Calculated properties

- ordered Mg1.5Zn7.5GeF20 (space group P1): HSE06 calculated SOC-corrected band gap 4.83 eV, E_compound − E_competing phases 39 meV per atom
- LiY2AgTe4 (space group P-4): a fit to the RPA's screening (on r2SCAN's bands) inverse range of the dielectric screening 1.19 Å⁻¹
- monoclinic Cu2SiS3 (space group Cc): HSE06 calculated electronic band gap 1.8 eV [lab value: band gap = 2.56 eV (powder)]
- Li2HgCl4 (space group Imma), (010) surface: band alignment in G0W0 (on r2SCAN's bands) (remark: from the mean of two faces 0.6 eV apart) ionization energy (G0W0) 8.70 eV, depth of the G0W0 conduction band minimum below the vacuum level at the most stable surface 4.16 eV